compound & symmetry & case & functional & result & expt. \\
\hline
NaSbO2(OH)2 & Pnc2, No. 30 & - & r2SCAN+rVV10 & enthalpy of formation -1.54 eV atom⁻¹ & - \\
EuF2 & P63/mmc & - & r2SCAN meta-GGA & enthalpy of formation -3.97 eV atom⁻¹ & EuF2 (Fm-3m): formation enthalpy = -1188 kJ/mol, or -4.104 eV/atom \\
Ti5MoSnB2 & Pm & - & DFT (PBE) & volume 14.7 Å³ per atom & - \\
CaYMn2O6 & Pmn2_1, No. 31 & - & r2SCAN meta-GGA & D_calc 5.19 g/cm^3; ΔE vs. competing phases -3 meV per atom; energy of cohesion 5.82 eV atom⁻¹; density of states at the Fermi level 0.15 per eV per atom & - \\
CaHfO3 & R3c, No. 161 & - & PBE0 & computed E_g (direct) 7.17 eV; D_calc 6.79 g/cm^3; ΔE vs. competing phases 13 meV per atom & - \\
BaSrMn4P4 & P4/mmm, No. 123 & transition: Néel & PBE+U linear response & paramagnetic Curie temperature θ_p from linear-response theory -2220 K; magnon band width W_mag (linear-response method) 106 meV; spin-wave speed c from linear-response exchange parameters 32.6 km s⁻¹ & - \\
CdCr8Ge3S16 & P-4m2, No. 115 & - & r2SCAN meta-GGA & enthalpy of formation -0.81 eV atom⁻¹ & - \\
Mg2GeO3(TeO3) & R-3, No. 148 & - & r2SCAN+rVV10 & computed E_g (direct) 4.00 eV & - \\
KTaSe3 & Pnma, No. 62 & - & r2SCAN+rVV10 & volume 27.4 Å³ per atom & - \\
FeThTe & Pnma, No. 62 & NSP calculation & r2SCAN+rVV10 & D_calc 10.21 g/cm^3; energy of cohesion 5.05 eV atom⁻¹ & - \\
tetragonal BaZn2As2 & - & - & DFT (PBE) & magnetic moment per atom 0.00 μB per atom & - \\
Th2SiTe2 & R-3m & - & r2SCAN+rVV10 & magnetic moment per atom 0.00 μB per atom & - \\
Ti2Nb2S7 & P3m1, No. 156 & - & r2SCAN meta-GGA & computed band gap 0.00 eV & - \\
KAu3S2 & P2_13, No. 198 & - & HSEsol & magnetic moment per atom 0.00 μB per atom & - \\
Rb2Cd(SeO3)2 & R-3m, No. 166 & - & HSE06 hybrid DFT & volume 17.5 Å³ per atom & volume = 17.07 Å³/atom (298 K, diffraction) \\
Ca2TiGeO6 & P2_1/c, No. 14 & - & HSE06 hybrid DFT & volume 10.7 Å³ per atom & - \\
GdBrF & R3m, No. 160 & - & r2SCAN+rVV10 & enthalpy of formation -2.76 eV atom⁻¹ & - \\
RbZn2(BO3)Cl2 & R32, No. 155 & - & r2SCAN meta-GGA & enthalpy of formation -2.04 eV atom⁻¹ & - \\
LaIrTe & F-43m, No. 216 & - & r2SCAN meta-GGA & enthalpy of formation -0.97 eV atom⁻¹ & - \\
HfTaB4 & P6/mmm & - & DFT (PBE) & enthalpy of formation -0.84 eV atom⁻¹ & - \\
LuHf2TaO8 & P1, No. 1 & - & r2SCANh & volume 11.1 Å³ per atom & - \\
CoMn2O4 & I4_1/a, No. 88 & - & r2SCAN+rVV10 & maximum local magnetic moment 3.29 Bohr magnetons; magnetisation μ_0M 0.80 T; min(E_non-FM) − E_FM -101 meV per magnetic atom & CoMn2O4 (spinel): saturation moment per atom = 0.014 μB (4 K) \\
LaMnO3 & C2/c, No. 15 & - & r2SCAN+U+rVV10 & volume 12.0 Å³ per atom & LaMnO3 (Pnma): volume = 12.14 Å³/atom (diffraction) \\
Th2S3-type Ti2O3 & Pnma & - & r2SCAN meta-GGA & enthalpy of formation -3.16 eV atom⁻¹ & Ti2O3 (R-3c): formation enthalpy = -1518 kJ/mol (298 K) \\